Simulation summary

Crystal & Space group & System & Theory & Remark & Top optical phonon [cm⁻¹] & experiment \\
\hline
SrMn2Bi2 & P-3m1 & - & HISS & not the ground state; without LO-TO splitting & 168 & - \\
AgAu & Pmma, No. 51 & - & PET-OMAD-S (machine-learned potential) & without LO-TO splitting & 160 & - \\
potassium azide & R$\bar{3}$m, No. 166 & - & DFT-PBEsol & without LO-TO splitting & 2171 & KN3 (I4/mcm): highest zone-centre phonon = 2030 cm⁻¹ (powder, IR spectroscopy) \\
LaNbGe & P4/nmm, No. 129 & - & DFT-HSE06 & without LO-TO splitting & 246 & - \\
RbZn$_{2}$AlS$_{4}$ & I$\bar{4}$2m, No. 121 & - & DFT-r2SCAN & without LO-TO splitting & 460 & - \\
HgGa$_{4}$Sb$_{4}$Te & R3m, No. 160 & - & DFT-PBEsol & without LO-TO splitting & 217 & - \\
La$_{4}$Pb$_{3}$GeO$_{4}$ & I4mm, No. 107 & - & DFT-PBEsol & without LO-TO splitting & 505 & - \\
MoNi$_{5}$ & Cmmm, No. 65 & at p = 2 GPa & DFT-HSE06 & without LO-TO splitting & 279 & - \\
beryllium nitride & P6$_{3}$/mmc, No. 194 & - & DFT-PBEsol & without LO-TO splitting & 1107 & - \\
GaAlB$_{2}$As$_{4}$ & Amm2, No. 38 & - & DFT (LDA) & without LO-TO splitting & 615 & - \\
cesium tin bromide & I4/mcm, No. 140 & - & MACE-MPA-0 (machine-learned potential) & without LO-TO splitting & 166 & - \\
rhombohedral BiAlO3 & R3c & - & DFT-r2SCAN & without LO-TO splitting & 743 & - \\